DFT results

ZnCd₂S₂Te in No. 156 was studied in r²SCAN (remark: doubtful: the gap is so narrow that the bands may be crossed or inverted), where its calculated minimum direct energy gap equals 0.097 eV.

Zn2Al2Se3Te2 in P-3m1 was studied in vdW-DF3-opt2 (remark: without LO-TO splitting), where its highest Γ-point phonon frequency equals 446 cm-1.

ZnMg₂O₃ in No. 71 was studied in r²SCAN, where its mean κ_lat (T = 300 K) equals 18.62 W/(m K) and its isotropic average of the lattice thermal conductivity tensor at 300 K in the absence of isotopic disorder equals 19.11 W/(m K).

Sn₂Ir₄Cu₃ in No. 164 was studied in PBEsol (remark: without LO-TO splitting), where its highest Γ-point phonon frequency equals 212 cm-1.

RaB2H6 in R3m was studied in PBEsol, where its compression modulus equals 23 GPa.

Sr4CoAu in P4/mmm was studied in PBEsol, where its E_f equals 0.01 eV per atom.

magnesium telluride (MgTe) in No. 216 was studied in HSE06, where its calculated bandgap energy equals 3.25 eV. When it is measured, the band gap is 3.5 eV (quoted in the Experimental column of Table 1).

Within HSE06, Y2PtP in Amm2 is found to have a mean atomic volume of 21.5 Å^3/atom.

VTiC in No. 109 was studied in LDA, where its calculated bandgap energy equals 0.00 eV.

Within HSE06, BaNaRb₂F₆ in No. 225 is found to have an E_f of -2.64 eV per atom.

Within HSE06+BSE, cadmium orthosilicate (Cd₂SiO₄) in No. 122 is found to have a refractive index at λ = 589 nm from the Bethe–Salpeter equation of 1.922.

SrSnSO6 in P312 was studied in PBEsol+D3(BJ), where its calculated minimum direct energy gap equals 3.070 eV.

Within r²SCAN, CrCo5 in P-62m (remark: doubtful; without LO-TO splitting) is found to have a highest Γ-point phonon frequency of 288 cm-1.

Within HISS, SnCoNa₂O₄ in No. 10 (remark: doubtful) is found to have a hole effective mass (harmonic mean over directions) of 1.844 m0.

Within PBEsol, AgZrGe₂ in No. 129 is found to have a stiffness matrix element C33 of 174.1 GPa, a stiffness matrix element C44 of 74.30 GPa, an isotropic Poisson ratio (VRH) of 0.263, a speed of sound (longitudinal, polycrystalline) of 5.118 km/s, an aggregate shear-wave velocity V_S of 2.901 km/s and a Debye temperature from elastic constants of 369.6 K.

ordered Zn₀.₇₅Cd₀.₂₅AlAsO in No. 1 was studied in HSE06, where its max. Γ phonon freq. (computed cell) equals 666.9 cm-1 and its mixing enthalpy with respect to Pca21 ZnAlAsO and Pca21 CdAlAsO equals 0.255 meV per atom.

AuKC₂ in No. 131 (ε_biax = -2.4% in the (001) plane) was studied in r²SCAN, where its calculated bandgap energy equals 2.03 eV.

Ga₃CuAs₂Se₂ in No. 115 was studied in HSE06, where its calculated minimum direct energy gap equals 1.012 eV.

zinc metavanadate (ZnV₂O₆) in No. 38 was studied in LDA, where its calculated minimum direct energy gap equals 1.509 eV. Experiment gives ZnV2O6 (C2/m) a smallest direct gap of 2.6 eV (powder, diffuse reflectance).

Ni₄CaO₈ in No. 166 ([0001] axis strained by -1.5%, remaining dimensions unchanged) was studied in HISS, where its calculated bandgap energy equals 2.27 eV.

C49 hafnium disilicide (under an applied pressure of 4 GPa) was studied in MACE-MPA-0 (machine-learned potential), where its lowest zone-center optical phonon frequency (negative if imaginary) equals 104.3 cm-1.

Within r²SCAN, molybdenum phosphide (MoP) in No. 187 is found to have an average DOS within approximately ±0.2 eV of the Fermi level of 0.376 states/eV per atom, an avg. Fermi velocity v_F of 6.373 10⁵ m/s, a VRH shear modulus G of 146.6 GPa, a VRH-averaged elastic modulus E of 362.6 GPa, a stiffness matrix element C11 of 366.8 GPa and a stiffness matrix element C12 of 122.4 GPa.

L12 Pt₃Fe in No. 221 (ε_biax = -0.8% in the (001) plane) was studied in HSE06 (remark: not the ground state), where its lowest zone-center optical phonon frequency (negative if imaginary) equals 112.5 cm-1.

Within MACE-MPA-0+D3(BJ) (machine-learned potential), Cs₂P₂S₅O in No. 44 is found to have an E_f of -1.06 eV per atom.

Ti₃WN₄ in No. 25 was studied in LDA, where its net spin moment equals 0.00 μ_B/atom.

Within PET-OMat-S (machine-learned potential), TiSc₄Mg₃ in No. 123 is found to have an E_f of 0.00 eV per atom.

SrGeNb2O8 in C2/m was studied in SOGGA11-X, where its calculated bandgap energy equals 7.79 eV.

BSi2As in I-42d was studied in vdW-DF3-opt2 (remark: without LO-TO splitting), where its highest Γ-point phonon frequency equals 730 cm-1.

ordered Mg₀.₄Cd₀.₆S₀.₆Se₀.₄ in No. 160 (ε_biax = +3% in the (0001) plane) was studied in HSE06 (remark: without LO-TO splitting), where its highest Γ-point phonon frequency equals 357 cm-1.

Na2CdBr4 in Cmmm was studied in MACE-MPA-0 (machine-learned potential), where its compression modulus equals 14 GPa.

NiCoLaCa in No. 38 was studied in HSE06 (remark: doubtful: it includes the strain energy of another functional's geometry), where its E_f equals 0.16 eV per atom.

Within optB86b-vdW, Hg4MgS5 in R-3m (remark: doubtful: it includes the strain energy of another functional's geometry) is found to have an E_f of -0.38 eV per atom.